Calculations on open-framework Si (Si24) with GFN1-xTB (tight binding) yield a volume of 23.7 A^3/atom. When Si (Fd-3m) is measured, the volume is 20.02 Å³/atom (300 K, diffraction).